DFT results

MoIr$_{3}$ (P6$_{3}$/mmc, hexagonal), (0001)-plane biaxial strain: -1.5%, cell clamped out of plane
functional: r2SCAN
calculated VBM–CBM gap: 0.00 eV

monoclinic benzene (C$_{6}$H$_{6}$), under biaxial strain of -3% in the (001) plane
functional: HSE06+D3
calculated VBM–CBM gap: 5.37 eV

L12 Pt$_{3}$Al, (111)-plane biaxial strain: +2%, cell clamped out of plane
functional: optB88-vdW
calculated VBM–CBM gap: 0.00 eV

Rh5Pt (P-62m)
functional: HSE12s
calculated VBM–CBM gap: 0.00 eV

fluorite-type strontium chloride
functional: GW (G0W0 from PBE)
calculated VBM–CBM gap: 7.67 eV
experimental value: band gap 7.5 eV (Cl K and L2)

Ti$_{3}$TaCd$_{2}$C$_{2}$ (P3m1, trigonal), lattice parameters set to Ti$_{3}$TaIn$_{2}$C$_{2}$ values
functional: PBEsol+DMFT
calculated VBM–CBM gap: 0.00 eV

GaAl$_{3}$BAs$_{5}$ (R3m, rhombohedral), R3m site ordering, fraction of unlike pairs = 14%
functional: r2SCAN
calculated VBM–CBM gap: 0.45 eV

MnIr$_{3}$Al$_{2}$ (P-3m1, trigonal)
functional: LDA
calculated VBM–CBM gap: 0.00 eV

TaNb6WC4 (P3m1), +1% biaxial strain in the (0001) plane
functional: r2SCAN
calculated VBM–CBM gap: 0.00 eV

Mn5B2 (C2/c), +3% uniaxial strain along [010], other dimensions held
functional: HSE12s
calculated VBM–CBM gap: 0.00 eV

Ge4Si5C3 (P3m1), +0.8% biaxial strain in the (0001) plane
functional: LAK
calculated VBM–CBM gap: 0.00 eV

Ge$_{4}$Si$_{3}$C (R3m, rhombohedral), under biaxial strain of +3% in the (11-20) plane
functional: r2SCAN
calculated VBM–CBM gap: 0.00 eV

ordered W$_{0.75}$Mo$_{0.25}$S$_{2}$ (Imm2, orthorhombic)
functional: HSEsol
calculated VBM–CBM gap: 1.43 eV
experimental value: W0.75Mo0.25S2 (alloy, P63/mmc): optical gap 1.9 eV (1 layer, reflectance contrast at room temperature)

Co$_{2}$Ag$_{2}$CuRh (C2/m, monoclinic)
functional: r2SCAN
calculated VBM–CBM gap: 0.00 eV

1T-platinum diselenide (P-3m1, trigonal), applied [1-100]–[11-20] shear of +3.6%
functional: HSE06+D3(BJ)
calculated VBM–CBM gap: 0.00 eV
experimental value: PtSe2 (1T, P-3m1): band gap 0.62 eV (film, bilayer, scanning tunneling spectroscopy)

Cd$_{6}$ZrO$_{8}$ (Fm-3m, cubic), at 2 gigapascals
functional: r2SCAN
calculated VBM–CBM gap: 0.75 eV